Simulation summary

formula & space group & method & result & experimental value \\
\hline
Ba2N2Se & C2/c & r²SCAN+rVV10 shifted to the HSE06 gap & refractive index at 589 nm (at 4° from b) 3.72; refractive index at 589 nm (at 12° from a) 2.59; refractive index at 589 nm (at 23° from c) 2.67 & - \\
ordered Mg0.5Hg0.5Se & R3m, #160 & r²SCAN+rVV10 & hole mass (in the ab plane) 0.48 m_e; hole mass (along c) 3.9 m_e & - \\
LiInTeS4 & Imma, #74 & r²SCAN shifted to the HSE06 gap & refractive index at long wavelengths 3.03; electronic permittivity 9.17; refractive index at 589 nm 3.67; birefringence at long wavelengths 0.184; birefringence at 589 nm 0.405; onset of direct absorption at 1 per μm 1.84 eV & - \\
Cs3MnCl6 & I4/mmm, #139 & DFT-HSE06 & calculated band gap 2.54 eV & - \\
antifluorite K2ReCl6 & Fm-3m & r²SCAN+rVV10 & energy of formation -1.63 eV per atom & formation enthalpy -1312 kJ/mol (cubic, 298 K) \\
MgIn2S4 & P-1, #2 & r²SCAN+rVV10 & volume 23.8 Å³ per atom & MgIn2S4 (Fd-3m): volume 21.80 Å³/atom (diffraction) \\
NaHF2 & Pnnm, #58 & r²SCAN shifted to the HSE06 gap & refractive index at 589 nm (along a) 1.34; refractive index at 589 nm (along b) 1.31; refractive index at 589 nm (along c) 1.29 & NaHF2 (R-3m): refractive index 1.26 (at 589 nm, middle principal value), refractive index 1.33 (single crystal, at 589 nm, along c) \\
perovskite NaMgH3 & - & DFT-r2SCAN & calculated band gap 4.14 eV & - \\